Computed values

According to r²SCAN, orthorhombic AgLaBaS$_3$ (space group Cmcm) (uniaxially strained by +3% along [001], zero transverse strain) (remark: without LO-TO splitting) has a maximum zone-center phonon frequency (no LO-TO splitting) of 261 cm^-1.

According to GGA-PBEsol, SrCuPdGa2 (space group I-4m2) (remark: without LO-TO splitting) has a maximum zone-center phonon frequency (no LO-TO splitting) of 219 cm^-1.

According to PET-MAD-S 1.6 (machine-learned potential), trigonal SnSi$_{11}$ (space group P3m1) (remark: without LO-TO splitting) has a maximum zone-center phonon frequency (no LO-TO splitting) of 499 cm^-1.

According to GFN1-xTB (tight binding), cubic Rh$_7$Ti (space group Fm$\bar{3}$m) ((001)-plane biaxial strain: +2%) (remark: without LO-TO splitting) has a maximum zone-center phonon frequency (no LO-TO splitting) of 215 cm^-1.

At the GGA-PBEsol level, orthorhombic TaB (space group Cmcm) ((001)-plane biaxial strain: +0.8%) (remark: without LO-TO splitting) shows a maximum zone-center phonon frequency (no LO-TO splitting) of 628 cm^-1.

According to r²SCAN, cubic GaPdCr$_4$S$_8$ (space group F$\bar{4}$3m) (remark: without LO-TO splitting) has a maximum zone-center phonon frequency (no LO-TO splitting) of 394 cm^-1.

According to GGA-PBEsol, anti-Ruddlesden-Popper Ca$_4$Sb$_2$O (space group I4/mmm) (remark: without LO-TO splitting) has a maximum zone-center phonon frequency (no LO-TO splitting) of 342 cm^-1.

At the HSE level, tetragonal IrCo$_3$Nb$_4$ (space group I4/mmm) (uniaxial strain ∥ [110]: -1.5%) (remark: without LO-TO splitting) shows a maximum zone-center phonon frequency (no LO-TO splitting) of 276 cm^-1.

According to DFT-LDA, orthorhombic LiAuCa (space group Imm2) (remark: without LO-TO splitting) has a maximum zone-center phonon frequency (no LO-TO splitting) of 407 cm^-1.

At the r²SCAN level, BiCuSeO (space group P4/nmm) (at 6 GPa) (remark: without LO-TO splitting) shows a maximum zone-center phonon frequency (no LO-TO splitting) of 447 cm^-1.

At the r²SCAN level, rhombohedral Al$_2$Co$_5$ (space group R$\bar{3}$m) (remark: doubtful; without LO-TO splitting) shows a maximum zone-center phonon frequency (no LO-TO splitting) of 388 cm^-1.

At the r²SCAN level, Mg2Pd3Sb (space group P-3m1) (+2.4% biaxial strain in the (0001) plane) (remark: without LO-TO splitting) shows a maximum zone-center phonon frequency (no LO-TO splitting) of 261 cm^-1.

According to GGA-PBEsol, MgZnS2 (space group R3m) (on the lattice of MgZnSe2) (remark: without LO-TO splitting) has a maximum zone-center phonon frequency (no LO-TO splitting) of 288 cm^-1.

According to PET-OMAD-S (machine-learned potential), monoclinic Al$_2$Ga$_3$InSb$_6$ (space group Cm) (remark: without LO-TO splitting) has a maximum zone-center phonon frequency (no LO-TO splitting) of 311 cm^-1.

According to DFT-LDA, LiZnSBr (space group P3m1) (remark: without LO-TO splitting) has a maximum zone-center phonon frequency (no LO-TO splitting) of 437 cm^-1.

According to GGA-PBEsol, AgCu2PSe4 (space group I-42m) (remark: without LO-TO splitting) has a maximum zone-center phonon frequency (no LO-TO splitting) of 357 cm^-1.

At the r²SCAN level, hexagonal NaBC (space group P6$_3$/mmc) ((0001)-plane biaxial strain: -1.5%) (remark: without LO-TO splitting) shows a maximum zone-center phonon frequency (no LO-TO splitting) of 1140 cm^-1.

At the GFN1-xTB (tight binding) level, wurtzite GaN (shear strain of +2.25% between the [1$\bar{1}$00] and [11$\bar{2}$0] directions) (remark: without LO-TO splitting) shows a maximum zone-center phonon frequency (no LO-TO splitting) of 461 cm^-1. Measurements on unstrained GaN (P63mc) find a highest zone-centre phonon of 692 cm⁻¹ (300 K, inelastic x-ray scattering).

According to HSE06+D3, tetragonal OsO$_4$ (space group I$\bar{4}$2m) (8 GPa) (remark: without LO-TO splitting) has a maximum zone-center phonon frequency (no LO-TO splitting) of 1082 cm^-1.

According to r²SCAN, D019 SnFe$_3$ (uniaxial strain ∥ [1$\bar{1}$00]: +1%) (remark: without LO-TO splitting) has a maximum zone-center phonon frequency (no LO-TO splitting) of 266 cm^-1.

At the GGA-PBEsol level, tetragonal AuNi$_2$Pt$_3$ (space group P4/mmm) (2.5 GPa) (remark: without LO-TO splitting) shows a maximum zone-center phonon frequency (no LO-TO splitting) of 254 cm^-1.

According to rVV10, hexagonal Ga$_2$TeS (space group P6$_3$mc) ((0001) biaxial strain, ε$_∥$ = +2.4%, ε$_⊥$ = 0) (remark: without LO-TO splitting) has a maximum zone-center phonon frequency (no LO-TO splitting) of 270 cm^-1.

At the PET-OMAD-S (machine-learned potential) level, KLi6PO6 (space group R-3m) (remark: without LO-TO splitting) shows a maximum zone-center phonon frequency (no LO-TO splitting) of 695 cm^-1.

At the GGA-PBEsol level, monoclinic Al$_2$In$_4$NSbAs$_4$ (space group Pm) (uniaxial strain ∥ [100]: +1%) (remark: without LO-TO splitting) shows a maximum zone-center phonon frequency (no LO-TO splitting) of 485 cm^-1.